Na2AgP in Cmcm
functional: r²SCAN
theoretical Eg^dir: 1.038 eV

tin silicide SnSi₅ in Imm2, -3% uniaxial strain along [001]
functional: LDA
remark: doubtful: the gap is so narrow that the bands may be crossed or inverted
theoretical Eg^dir: 0.453 eV

gallium orthoniobate in F4̄3m
functional: DD-RSH-CAM
theoretical Eg^dir: 9.436 eV

potassium tellurate(VI) in I4/mmm
functional: HSE
theoretical Eg^dir: 3.752 eV

PbGeSiN₄ in Imma, on the lattice of SnGeSiN4
functional: MS0
theoretical Eg^dir: 0.703 eV

LaCu₂BiO₂S₂ in P4mm
functional: HSE
theoretical Eg^dir: 1.459 eV
G_VRH: 35.67 GPa
VRH-averaged elastic modulus E: 93.88 GPa
stiffness matrix element C11: 172.6 GPa
stiffness matrix element C12: 54.29 GPa
stiffness matrix element C13: 55.83 GPa

cadmium hafnate in R3̄
functional: r2SCAN+D3(BJ)
theoretical Eg^dir: 3.715 eV

B₃N₂As in I4̄m2, at 5 GPa
functional: r²SCAN
theoretical Eg^dir: 1.362 eV

Cu₂AlBS₄ in I4̄, +0.8% biaxial strain in the (001) plane
functional: GGA-PBEsol
theoretical Eg^dir: 1.739 eV

CdZn₃S₃Te in P3m1, -1.5% uniaxial strain along [1-100]
functional: GGA-PBEsol
remark: doubtful: the gap is so narrow that the bands may be crossed or inverted
theoretical Eg^dir: 0.058 eV

MgAg2SnS4 in P-42m, -3% biaxial strain in the (001) plane
functional: rVV10
theoretical Eg^dir: 0.342 eV

SnSi₃O₈ in P2/m
functional: r²SCAN
theoretical Eg^dir: 3.915 eV

CdI2-type hafnium(IV) selenide
functional: HSE06+D3(BJ)
theoretical Eg^dir: 2.243 eV
experiment: smallest direct gap 2.02 eV (1T, reflectivity)

InGaSSe in P3m1
functional: r2SCAN+rVV10
theoretical Eg^dir: 0.934 eV

rhombohedral lead(II) zirconate in R3m
functional: GGA-PBEsol
theoretical Eg^dir: 3.014 eV

Sn₅SSe₃Te in R3m
functional: HSE
theoretical Eg^dir: 0.346 eV